Computed values

monoclinic LaNiO3 [#14] by DFT-r2SCAN -> cell volume per atom 13.3 Å³/atom; vs observed: LaNiO3 (R-3c): volume = 11.30 Å³/atom (diffraction)